{"formula": "orthorhombic Hf4C3N", "sg": "Cmmm, #65", "xc": "DFT-PBEsol", "volume [Å³ per atom]": 12.0}
{"formula": "monoclinic NbW2Mo4", "sg": "C2/m, #12", "case": "uniaxial strain ∥ [001]: -0.8%", "xc": "DFT-PBEsol", "volume [Å³ per atom]": 15.7}
{"formula": "orthorhombic Fe5Cd", "sg": "Cmmm, #65", "xc": "DFT-PBEsol", "volume [Å³ per atom]": 12.4}
{"formula": "VMn2", "sg": "Fd-3m", "xc": "SCAN+rVV10", "volume [Å³ per atom]": 11.4}
{"formula": "orthorhombic SiI3At", "sg": "Pmn21, #31", "case": "at a pressure of 2 GPa", "xc": "HSE06+D3", "volume [Å³ per atom]": 38.2}
{"formula": "orthorhombic PdAu5In2", "sg": "Pmm2, #25", "xc": "MACE-MPA-0 (machine-learned potential)", "volume [Å³ per atom]": 18.5}
{"formula": "rhombohedral BiTiF6", "sg": "R-3, #148", "case": "uniaxial strain ∥ [0001]: +1.5%", "xc": "DFT-r2SCAN", "volume [Å³ per atom]": 15.4}
{"formula": "orthorhombic PdNS2F6", "sg": "Cmmm, #65", "xc": "r2SCAN+D3(BJ)", "volume [Å³ per atom]": 14.3}
{"formula": "trigonal Cd5MgS5Te", "sg": "P3m1, #156", "xc": "DFT-HSE06", "volume [Å³ per atom]": 26.5}
{"formula": "A15 Mo3Pt", "sg": "Pm-3n, #223", "case": "+2% (001) biaxial strain", "xc": "DFT-r2SCAN", "volume [Å³ per atom]": 16.0, "expt.": "unstrained Mo3Pt (Pm-3n): volume = 15.50 Å³/atom (diffraction)"}
{"formula": "Pb3Si13", "sg": "R3m", "xc": "PET-OMAD-S (machine-learned potential)", "volume [Å³ per atom]": 23.1}
{"formula": "Pb6CdSnSe8", "sg": "P2/m", "case": "-0.5% uniaxial strain along [100]", "xc": "DFT-PBEsol", "volume [Å³ per atom]": 27.2}